Calculated properties

Q: What does r2SCAN give for Ag2CdGeS2Se2 (Fmm2) (remark: doubtful)?
A: The hole mass (harmonic mean over directions) is 0.254 m_e.

Task: estimate the PBEsol result for MoPd3 (P63/mmc).
Answer: density of states within about 0.2 eV of the Fermi level 0.895 states/eV per atom, shear modulus (Hill average) 94.38 GPa, Young's modulus (Hill average) 250.1 GPa, elastic constant C11 386.3 GPa, elastic constant C12 185.0 GPa and elastic constant C13 146.0 GPa

Task: estimate the PBEsol result for Hf2TaNbC4 (Pmm2).
Answer: density of states within about 0.2 eV of the Fermi level 0.288 states/eV per atom, shear modulus (Hill average) 211.3 GPa, Young's modulus (Hill average) 510.1 GPa, Poisson's ratio (Hill average) 0.207, longitudinal speed of sound in a polycrystal 6.847 km/s and transverse speed of sound in a polycrystal 4.161 km/s

Q: What does PET-OMAD-S (machine-learned potential) give for GaSb3N3As (P3m1) (remark: doubtful: the cell is unstable against strain in DFT)?
A: The shear modulus (Hill average) is 22.76 GPa, the Young's modulus (Hill average) is 59.60 GPa, the elastic constant C11 is 79.05 GPa, the elastic constant C12 is 45.50 GPa, the elastic constant C13 is 29.96 GPa and the elastic constant C33 is 100.4 GPa.

Task: estimate the HISS result for stannite-type copper zinc tin selenide (-0.8% uniaxial strain along [110]).
Answer: calculated band gap 1.21 eV
Experimentally, unstrained Cu2ZnSnSe4 (tetragonal (kesterite or stannite), I-4) has a band gap of 0.95 eV (300 K, spectroscopic ellipsometry).

Q: What does PBEsol give for AgCuSb (F-43m) (-4.5% biaxial strain in the (001) plane, other dimensions held) (remark: without LO-TO splitting)?
A: The top optical phonon is 228 cm-1.

Q: What does r2SCAN give for Nb4AuSiC2 (P-6m2)?
A: The energy of formation is -0.56 eV/atom.

Q: What does rigid-ion Morse (force field) give for ZnSiO3 (zinc metasilicate) (Pm-3m)?
A: The shear modulus (Hill average) is 113.6 GPa, the Young's modulus (Hill average) is 290.3 GPa, the elastic constant C11 is 293.9 GPa, the elastic constant C12 is 179.8 GPa, the elastic constant C44 is 179.7 GPa and the Poisson's ratio (Hill average) is 0.278.

Task: estimate the PBEsol result for Ge4NiPt3Zr4 (R3m).
Answer: elastic Debye temperature 332.5 K

Task: estimate the MACE-MPA-0 (machine-learned potential) result for GeSi7 (Pmm2) (+3% uniaxial strain along [001]).
Answer: volume 21.0 Å³/atom

Task: estimate the PET-OMat-S (machine-learned potential) result for AgBaKSe4V (I-4).
Answer: volume 30.0 Å³/atom

Task: estimate the optB88-vdW result for AuPd3 (I4/mmm) (-2.25% biaxial strain in the (100) plane).
Answer: density of states within about 0.2 eV of the Fermi level 1.571 states/eV per atom, mean Fermi velocity 2.318 10⁵ m/s, energy relative to the unstrained cell 5.276 meV/atom and mean in-plane stress, positive in tension -2.630 GPa

Q: What does HSE06 give for Al2MnNb (Imm2)?
A: The lattice constant a is 4.279 Å, the lattice constant b is 4.283 Å, the lattice constant c is 6.053 Å, the density is 6.042 g/cm³, the mean distance to the nearest neighbour is 2.619 Å and the mean distance from Nb to its 8 nearest neighbours is 2.621 Å.

Q: What does PBEsol give for irarsite (AsIrS) (P2_13)?
A: The calculated smallest direct gap is 2.049 eV.

Q: What does AM05 give for PPdSr (P-6m2)?
A: The volume is 21.6 Å³/atom.

Q: What does MS0 give for Si3Sn (P-4m2) (at 1 GPa)?
A: The volume is 23.1 Å³/atom.

Task: estimate the AK13 result for AlHNaP (P6_3mc) (at 2.5 GPa).
Answer: calculated smallest direct gap 4.212 eV

Q: What does AM05 give for CoMoPt2 (P4/mmm)?
A: The density of states within about 0.2 eV of the Fermi level is 1.094 states/eV per atom, the mean Fermi velocity is 3.121 10⁵ m/s, the spin polarisation near the Fermi level is -59.62 % and the largest spin moment on one atom is 2.005 μB.

Q: What does PBEsol give for Bi4S5Te (C2/m)?
A: The energy of formation is -0.27 eV/atom.

Q: What does PET-MAD-S 1.6 (machine-learned potential) give for BCu2GaSe3Te (P1)?
A: The bulk modulus is 69 GPa.

Task: estimate the SG4 result for CdPb3SnTe5 (R3m) (remark: doubtful: the gap is so narrow that the bands may be inverted).
Answer: hole mass (harmonic mean over directions) 0.169 m_e

Task: estimate the PET-MAD-S 1.6 (machine-learned potential) result for HgLi2Se4Si (I-4).
Answer: volume 24.5 Å³/atom

Task: estimate the r2SCAN result for F5Fr2NbO (I4mm) (-3% uniaxial strain along [100]).
Answer: lattice constant c 10.02 Å, density 5.250 g/cm³, mean distance to the nearest neighbour 2.203 Å, shortest distance from F to its first shell of neighbours 1.954 Å, longest distance from F to its first shell of neighbours 2.090 Å and mean transverse strain 1.194 %

Task: estimate the MACE-MPA-0 (machine-learned potential) result for AgPt2Si (C2/m).
Answer: volume 16.0 Å³/atom